According to r²SCAN, ScTiH3 in P4/nmm has a B0 of 110 GPa. According to DFT-LDA, InGeTe2 in R-3m has a B0 of 56 GPa. At the r²SCAN level, CaCdO2 in P4/mmm shows a B0 of 131 GPa. At the r2SCAN+rVV10 level, ScAlCO in R-3m shows a B0 of 188 GPa. At the r²SCAN level, Ca3Cd(O2)4 in R-3 shows a B0 of 106 GPa. According to r²SCAN, WMoAlB2 in Cmcm has a B0 of 262 GPa. According to r²SCAN, Ba2Zn5Ga3 in Amm2 has a B0 of 52 GPa. According to r²SCAN, ZnGe3Sb2 in P-42_1m has a B0 of 54 GPa. According to r2SCAN+rVV10, BiSbSeS3 in C2/m has a B0 of 33 GPa. According to r2SCAN+rVV10, Ba5Bi3 in P6_3/mcm has a B0 of 27 GPa. At the r²SCAN level, TcIrSi3 in Pbcn shows a B0 of 225 GPa. At the r2SCAN+rVV10 level, ordered Cs0.5Na0.5GaSb4 in Pmn2_1 shows a B0 of 25 GPa. According to r²SCAN, SrLa2Nb2WO12 in P2_1/c has a B0 of 92 GPa. According to r2SCAN+rVV10, LiHf4S7 in R3m has a B0 of 50 GPa. According to r2SCAN+rVV10, TlBO2 in R-3 has a B0 of 24 GPa. At the r2SCAN+D4 level, AlSiSe in R-3m shows a B0 of 36 GPa. According to r²SCAN, NiAs-type PtSn in P63/mmc has a B0 of 146 GPa. At the r2SCAN+rVV10 level, Mg3VSe4 in Pm-3m shows a B0 of 71 GPa. According to r2SCAN+rVV10, TlInO2 in R-3m has a B0 of 111 GPa. According to r2SCAN+rVV10, ErCl3 in Pnnm has a B0 of 22 GPa. At the r2SCAN+rVV10 level, PdS2 in R-3m shows a B0 of 43 GPa. According to r²SCAN, Y5ZnSb4 in I4/m has a B0 of 59 GPa. According to r²SCAN, SiO2 in I-42d has a B0 of 201 GPa. In the lab, SiO2 (amorphous, fused quartz) shows a bulk modulus of 36.5 GPa (approximate). According to r²SCAN, OsPtAl2 in P4/mmm has a B0 of 237 GPa. According to r²SCAN, Ti13Co2 in P-1 has a B0 of 122 GPa. At the r²SCAN level, ordered Hf0.25Zr1.75O3S in P222_1 shows a B0 of 185 GPa. At the r²SCAN level, YVGe3 in P63/mmc shows a B0 of 97 GPa. At the r2SCAN+rVV10 level, PbS2 in Pa-3 shows a B0 of 49 GPa. At the r2SCAN+rVV10 level, V2Mo2O11 in P1 shows a B0 of 101 GPa. At the r²SCAN level, CoNi4Zn2Si8 in C2/m (NM calculation) shows a B0 of 163 GPa. According to r²SCAN, ThRu4B4 in I4_1/acd has a B0 of 265 GPa. At the r²SCAN level, corundum-type V2O3 shows a B0 of 201 GPa. When it is measured, the bulk modulus is 197 GPa (powder, synchrotron X-ray diffraction in helium to 18.9 GPa).